DFT results

Crystal	Space group	System	Theory	Incompressibility [GPa]	observed
antifluorite Rb2Se	Fm-3m	-0.75% biaxial strain in the (001) plane	DFT-PBEsol	16	-
defect chalcopyrite zinc gallium sulfide	I4̄	-	DFT-PBEsol	48	-
B₂PSb	R3m	+3% biaxial strain in the (0001) plane	DFT-PBEsol	103	-
diamond cubic elemental tin	-	at 6 GPa	DFT-PBEsol	69	Sn (Fd-3m) at ambient pressure: bulk modulus 42.5 GPa (semiconducting form)
BN	F-43m	at 8 GPa	DFT-PBEsol	415	BN (cubic, F-43m) at ambient pressure: bulk modulus 369 GPa
C₂PdRb₂	P3̄m1	-	PET-OMAD-S (machine-learned potential)	34	-
rock-salt lanthanum monoselenide	-	-	DFT-PBEsol	78	bulk modulus 74 GPa
C₃Nb₂Ta	P3̄m1	-	DFT (r2SCAN)	320	-
MoN₂Ta	Pmm2	-	PET-OMat-S (machine-learned potential)	354	-
AlC₂Ta	R3̄m	-	DFT-PBEsol	261	-
cubic perovskite potassium trifluorozincate	-	-	DFT (LDA)	97	bulk modulus 79.97 GPa (perovskite, 295 K, adiabatic, ultrasonic pulse)
InNaSe₂	R3̄m	+2.4% biaxial strain in the (0001) plane	DFT-PBEsol	36	-
N₄NbTi₃	P4/mmm	-	DFT (r2SCAN)	303	-
rock-salt rubidium bromide	Fm3̄m	-	rSCAN	14	bulk modulus 16 GPa (4.2 K)
InN₂Y	P4̄m2	-	DFT-PBE	113	-
CHfMo	P3m1	-	PET-MAD-S 1.6 (machine-learned potential)	211	-
TaTiCo6	P-6m2	-	PET-OMat-S (machine-learned potential)	207	-
GaN₃Sc₂	I4/mmm	-	PET-OMAD-S (machine-learned potential)	204	-
NbTa₂	P3̄m1	-	DFT (r2SCAN)	194	-
ordered In₀.₅Ga₀.₅N	P3m1	-	PET-OMAD-S (machine-learned potential)	150	-
GaNi	Pm3̄m	on the lattice of RuGa	DFT (r2SCAN)	92	-
TiSiSe	P4/nmm	-	DFT (LDA)	135	-
T2-MgAl2C2	P-3m1	+2% uniaxial strain along [11-20]	DFT-PBEsol	132	-
CNbSi	P4/nmm	-	PET-MAD-S 1.6 (machine-learned potential)	198	-
C₃HfNbTa	I4mm	-	DFT-PBEsol	307	-
ScPd2Ga	Fm-3m	-	DFT (LDA)	162	-
ordered Hf₀.₂₅Zr₀.₇₅N	Pm3̄m	-	PET-OMAD-S (machine-learned potential)	249	-
MoPd3	I4/mmm	-	DFT-PBEsol	244	-
vacancy-ordered double perovskite caesium hexachloroplatinate	Fm3̄m	-	PET-MAD-S 1.6 (machine-learned potential)	11	-
C₂Cs₂Pt	P3̄m1	-	DFT-PBEsol	38	-
ScInN2	P-4m2	+2% biaxial strain in the (001) plane	DFT-PBEsol	133	-
beta-brass (CuZn)	Pm-3m	-	DFT-PBEsol	140	bulk modulus 116.2 GPa (from measured elastic constants)